Simulation summary

KH₃Se₂O₆ (Pbcn, orthorhombic) / rev-vdW-DF2 / enthalpy of formation: -1.10 eV atom⁻¹ [experiment: formation enthalpy = -1329.1 kJ/mol (polycrystal, 298.15 K, solution calorimetry)]
Pb₂RbBr₅ (I4/mcm, tetragonal) / HSE06 / volume: 34.5 A^3/atom [experiment: volume = 32.05 Å³/atom (diffraction)]